First-principles data

[SevenNet-0 (machine-learned potential)] Sc5CoGa4 in P4/mmm, -3% biaxial strain in the (001) plane: V/N = 18.5 A^3/atom
[PBEsol] hexagonal MoCu3 in P63/mmc, no. 194: V/N = 12.5 A^3/atom
[r2SCAN+SOC] ZrIrSi in Pnma: V/N = 16.0 A^3/atom
[SOGGA] rhombohedral Ba2CdB2O6 in R-3m, no. 166: V/N = 13.3 A^3/atom
[PET-MAD-S 1.6 (machine-learned potential)] trigonal Pb2SnSSe2 in P-3m1, no. 164: V/N = 28.0 A^3/atom
[MS1] NiAs-type ScTe, under uniaxial strain of -0.8% in the [11-20] direction: V/N = 25.7 A^3/atom
[r2SCAN] monoclinic ordered SnTe0.2Se0.8 in C2/m, no. 12, under an applied pressure of 3 GPa: V/N = 26.8 A^3/atom
[LDA] Ge5SnS5Se in P3m1, at 3 GPa: V/N = 19.1 A^3/atom
[r2SCAN] Sr6TeS4Se in C2/m, at 1 GPa: V/N = 29.2 A^3/atom
[BLYP] orthorhombic ordered Ba0.25Ca0.75S in Cmmm, no. 65: V/N = 27.1 A^3/atom
[HSE06+D3] As2Se3 in C2/m, +1% uniaxial strain along [010]: V/N = 24.2 A^3/atom [experiment: unstrained As2Se3 (C2/m): volume = 23.13 Å³/atom (diffraction)]
[r2SCAN+SOC] tetragonal Ru4PdGa5 in P4/mmm, no. 123: V/N = 13.7 A^3/atom
[r2SCAN] tetragonal CoNiAgAl3 in I4/mmm, no. 139: V/N = 13.0 A^3/atom
[MACE-MPA-0 (machine-learned potential)] FeMnO3 in P21/m, at 4 GPa: V/N = 10.9 A^3/atom
[PBEsol] tetragonal Sr2CrTaO6 in P4/mbm, no. 127 (remark: not the ground state): V/N = 12.1 A^3/atom
[PBEsol] triclinic CdGa2S2Se2 in P1, no. 1: V/N = 23.7 A^3/atom
[PET-MAD-S 1.6 (machine-learned potential)] tetragonal PbSiP2 in I-42d, no. 122: V/N = 22.9 A^3/atom
[r2SCAN] tetragonal IrCoSi in P4/nmm, no. 129: V/N = 12.2 A^3/atom
[SevenNet-0 (machine-learned potential)] Ca2TaCo4Si3 in P-4m2: V/N = 15.7 A^3/atom
[rev-vdW-DF2] monoclinic TaPCl in Cm, no. 8, biaxially strained by +2% in the (001) plane: V/N = 19.3 A^3/atom
[r2SCAN] rhombohedral HgAlN3O6 in R3, no. 146: V/N = 19.4 A^3/atom
[vdW-DF3-opt1] tetragonal Nb2AuAl in I4/mmm, no. 139: V/N = 16.6 A^3/atom
[rVV10] fcc Ar, under an applied pressure of 4.5 GPa: V/N = 25.2 A^3/atom
[PET-OMat-S+D3(BJ) (machine-learned potential)] tetragonal LiHg2AlSe4 in I-4, no. 82: V/N = 25.6 A^3/atom